Within PBEsol, Na<sub>2</sub>TiO<sub>3</sub> (C2/c) is found to have an atomic volume of 10.9 Å^3/atom.
HgZnF<sub>4</sub> (Cmmm) was studied in PET-MAD-S 1.6 (machine-learned potential), where its atomic volume equals 14.0 Å^3/atom.
Cu2NiSn (Cmcm) was studied in AM05, where its atomic volume equals 13.4 Å^3/atom. When Cu2NiSn (Fm-3m) is measured, the volume is 13.26 Å³/atom (diffraction).
CsSnBr3 (R-3m) was studied in MACE-MPA-0 (machine-learned potential), where its atomic volume equals 40.8 Å^3/atom.
Within r2SCAN+D4, InSbSe<sub>3</sub> (R3m) is found to have an atomic volume of 26.5 Å^3/atom.
PdNi (R-3m) was studied in MACE-MPA-0 (machine-learned potential), where its atomic volume equals 13.4 Å^3/atom.
TiWO<sub>4</sub> (Pc) was studied in PBE, where its atomic volume equals 10.3 Å^3/atom.
SrTaNO<sub>2</sub> (Pmc2<sub>1</sub>) was studied in MACE-MPA-0 (machine-learned potential), where its atomic volume equals 13.6 Å^3/atom.